DFT results

We ran r2SCAN on Ga substituting for Zn (site 2 of 4) in BeZn4Se3Te2 [Imm2] (1 in 12) and found that its lattice constant a is 4.058 Å, its lattice constant b is 4.115 Å, its lattice constant c is 28.90 Å, its mean distance from the doped site to its 4 nearest neighbours is 2.651 Å and its change in volume per atom is 1.353 %. We ran r2SCAN on Nb3FeCu [No. 69] and found that its lattice constant a is 5.270 Å, its lattice constant b is 8.503 Å, its lattice constant c is 14.20 Å, its density is 8.313 g/cm³, its mean distance to the nearest neighbour is 2.455 Å and its mean distance from Cu to its nearest neighbour is 2.209 Å. When V5Re6Si [No. 65] is calculated with r2SCAN, the lattice constant a is 4.265 Å, the lattice constant b is 12.79 Å, the lattice constant c is 6.023 Å, the density is 14.15 g/cm³, the mean distance to the nearest neighbour is 2.599 Å and the mean distance from V to its 8 nearest neighbours is 2.609 Å. When zirconium replacing titanium in TiWRu3Co3 [No. 99] (substituted fraction x = 1/4) is calculated with r2SCAN, the lattice constant a is 3.714 Å, the lattice constant c is 7.449 Å, the mean distance from the doped site to its 12 nearest neighbours is 2.723 Å and the change in volume per atom is 1.296 %. When copper replacing silver in La2AgBi [No. 123] (substituted fraction x = 1/8) is calculated with r2SCAN, the lattice constant a is 5.362 Å, the lattice constant c is 4.185 Å, the mean distance from the doped site to its 14 nearest neighbours is 3.603 Å and the change in volume per atom is -0.520 %. When In6AlP7 [No. 8] is calculated with r2SCAN, the lattice constant a is 7.148 Å, the lattice constant b is 28.93 Å and the lattice constant c is 4.129 Å. When a (100) film of Pd5Ni7 (about 12 Å thick ({10-12} on the underlying hexagonal axes)) is calculated with PBEsol, the lattice constant a is 2.627 Å, the lattice constant b is 9.620 Å, the mean distance to the nearest neighbour is 2.492 Å and the height between the outermost atoms is 10.36 Å. When ordered LaGa0.5Al3.5 [No. 115] is calculated with r2SCAN, the lattice constant a is 4.374 Å and the lattice constant c is 11.01 Å. We ran r2SCAN on Ga8P3As5 [Cm] and found that its lattice constant a is 25.87 Å, its lattice constant b is 3.950 Å and its lattice constant c is 6.844 Å. We ran r2SCAN on aluminum replacing gallium in Mg2RuGa3 [No. 166] (substituted fraction x = 1/12) and found that its lattice constant a is 5.236 Å, its lattice constant c is 12.43 Å, its mean distance from the doped site to its 12 nearest neighbours is 2.813 Å and its change in volume per atom is 0.031 %. When nickel replacing silver in chalcopyrite silver aluminum sulfide (substituted fraction x = 1/8) is calculated with r2SCAN, the lattice constant a is 5.678 Å, the lattice constant c is 10.32 Å, the mean distance from the doped site to its 4 nearest neighbours is 2.352 Å and the change in volume per atom is -2.074 %. When Ni2GaS3 [No. 9] is calculated with r2SCAN, the lattice constant a is 6.338 Å, the lattice constant b is 10.89 Å, the lattice constant c is 6.267 Å, the density is 4.622 g/cm³, the mean distance to the nearest neighbour is 2.199 Å and the β of the conventional cell is 109.7 °. We ran r2SCAN on calcium metavanadate [No. 12] and found that its lattice constant a is 10.13 Å, its lattice constant b is 3.637 Å and its lattice constant c is 7.130 Å. Experimentally, it has a = 10.063, b = 3.674, c = 7.04 Å (powder, synchrotron X-ray diffraction, on the paper's own axes). We ran PBEsol on Sr2AuIn7 [Cmm2] and found that its lattice constant a is 6.581 Å, its lattice constant b is 6.585 Å and its lattice constant c is 12.42 Å. When BaLa2Co [No. 164] is calculated with r2SCAN, the lattice constant a is 4.140 Å, the lattice constant c is 9.964 Å, the density is 5.323 g/cm³, the mean distance to the nearest neighbour is 3.122 Å and the shortest distance between two atoms is 2.782 Å. We ran r2SCAN on As substituting for Ge in ZrGe [Pnma] (1 in 16) and found that its lattice constant a is 7.091 Å, its lattice constant b is 3.927 Å, its lattice constant c is 5.409 Å, its mean distance from the doped site to its 9 nearest neighbours is 2.810 Å and its change in volume per atom is 0.126 %. We ran PBEsol on EuRu2As2 [No. 139] and found that its lattice constant a is 4.154 Å, its lattice constant c is 10.38 Å, its density is 9.347 g/cm³, its mean distance to the nearest neighbour is 2.577 Å and its shortest distance between two atoms is 2.411 Å. As measured, it has a = 4.172, c = 10.778 Å (polycrystal, powder XRD). When manganese replacing indium (site 1 of 2) in epsilon-indium monoselenide [No. 187] (substituted fraction x = 1/16) is calculated with r2SCAN+D3(BJ), the lattice constant a is 4.035 Å, the lattice constant c is 16.61 Å, the mean distance from the doped site to its 4 nearest neighbours is 2.555 Å and the change in volume per atom is -0.969 %. When YAuSi [No. 189] is calculated with r2SCAN, the lattice constant a is 6.994 Å, the lattice constant c is 4.164 Å, the density is 8.866 g/cm³, the mean distance to the nearest neighbour is 2.723 Å and the shortest distance between two atoms is 2.614 Å. We ran r2SCAN on tellurium replacing phosphorus (6-fold site) in Mo2P3 [No. 187] (substituted fraction x = 1/21) and found that its lattice constant a is 3.340 Å, its lattice constant c is 8.259 Å, its mean distance from the doped site to its 6 nearest neighbours is 2.621 Å and its change in volume per atom is 2.441 %. When KNaCdSnS4 [I-4] is calculated with r2SCAN, the lattice constant a is 7.008 Å and the lattice constant c is 8.722 Å. When oxygen replacing nitrogen (site 3 of 8) in ordered Ga0.625Al0.375N [No. 160] (with 4.17% oxygen) is calculated with r2SCAN, the lattice constant a is 3.152 Å, the lattice constant c is 61.80 Å, the mean distance from the doped site to its 4 nearest neighbours is 1.995 Å and the change in volume per atom is 0.544 %. When ScGaN2 [P3m1] is calculated with r2SCAN, the lattice constant a is 3.372 Å and the lattice constant c is 5.268 Å. We ran PBEsol on copper replacing iron in Heusler FeCo2Ga (substituted fraction x = 1/8) and found that its lattice constant a is 5.632 Å, its mean distance from the doped site to its 8 nearest neighbours is 2.468 Å and its change in volume per atom is -0.263 %.